Crystal; Symmetry; Case; Theory; Remark; Highest phonon wavenumber at q = 0 (without LO–TO splitting) [cm⁻¹]; measured
Ag3Ni3Al; R3m; -; SevenNet-l3i5 (machine-learned potential); without LO-TO splitting; 369; -
Sc4AsTe4; I4/m; -; MACE-MPA-0 (machine-learned potential); without LO-TO splitting; 209; -
CH3SiNO; Pnma; at 6 GPa; MACE-MPA-0+D3(BJ) (machine-learned potential); without LO-TO splitting; 2441; -
In7P5As2; I-4m2; -; PET-OMAD-S (machine-learned potential); without LO-TO splitting; 321; -
TaPdAg; I4mm; -; PBEsol; without LO-TO splitting; 198; -
Lu2TeS; P6_3/mmc; -; PET-OMat-S (machine-learned potential); without LO-TO splitting; 308; -
SiGe; P-6m2; (10-10) in-plane biaxial strain of -1.5%; PBEsol; without LO-TO splitting; 476; Si0.5Ge0.5 (diamond-type random alloy, Fd-3m): highest zone-centre phonon 490 cm⁻¹ (film, 300 K, Raman scattering)
C6H8N2; P2_1/c; under an applied pressure of 6 GPa; r2SCAN+D3(BJ); without LO-TO splitting; 3196; -
Ti6NO; R-3; -; PBEsol; without LO-TO splitting; 620; -
In2Ga2SSe5; Cm; -; PET-MAD-S 1.6+D3(BJ) (machine-learned potential); without LO-TO splitting; 277; -
WMoS3Se; -; two-dimensional crystal; PET-OMat-S (machine-learned potential); without LO-TO splitting; 429; -
TaMo2N3; R32; -; PBEsol; without LO-TO splitting; 561; -
Zr2CoPd3Ge3; Amm2; -; SevenNet-l3i5 (machine-learned potential); "doubtful: it relaxed to a cell whose proportions differ from the given one's by over 8%; without LO-TO splitting"; 253; -
Sc6GaSi; P-6m2; -; PET-OMAD-S (machine-learned potential); without LO-TO splitting; 276; -
Sc4Ru; I4/m; -; PET-OMat-S (machine-learned potential); without LO-TO splitting; 255; -
CAtN; R3m; -; rVV10; without LO-TO splitting; 2142; -
MnPt2Al; Cmmm; -; r2SCAN; "not the ground state; without LO-TO splitting"; 283; -
InBN2; P3m1; -; PET-MAD-S 1.6 (machine-learned potential); without LO-TO splitting; 1158; -
Ta4OsFe3; P4/mmm; -; PBEsol; without LO-TO splitting; 213; -
Au2CdSiSeTe3; P1; -; PET-MAD-S 1.6 (machine-learned potential); without LO-TO splitting; 385; -
C14H8N2; P2_1; under an applied pressure of 1.5 GPa; rVV10; "doubtful: this method may have relaxed the cell to another structure than the given one; without LO-TO splitting"; 3169; -
YbHg2P2; P-3m1; -; PBEsol; without LO-TO splitting; 231; -
Y2Ni3TlGe4; P-4m2; -; MACE-MPA-0 (machine-learned potential); without LO-TO splitting; 276; -
Pt2GaSn; Fdd2; -; MACE-MPA-0 (machine-learned potential); without LO-TO splitting; 186; -
Ni2AuAgSb4; P2/m; -; PET-OMat-S (machine-learned potential); without LO-TO splitting; 202; -
ScPd6Te; P4/mmm; -; PET-OMat-S (machine-learned potential); without LO-TO splitting; 204; -
Zr3C; P6_322; -; PBEsol; without LO-TO splitting; 534; -
GeH3Cl; Cmc2_1; -; LDA; without LO-TO splitting; 2159; -
Mo3GaC2; P6_3/mmc; -; PBEsol; without LO-TO splitting; 663; -
PtIrCu2Al2; Fmm2; -; PET-OMat-S (machine-learned potential); without LO-TO splitting; 393; -
RhPtAl2; P4/mmm; -; PBEsol; without LO-TO splitting; 330; -
Co4NiAg3; R-3m; -; EAM (force field); without LO-TO splitting; 267; -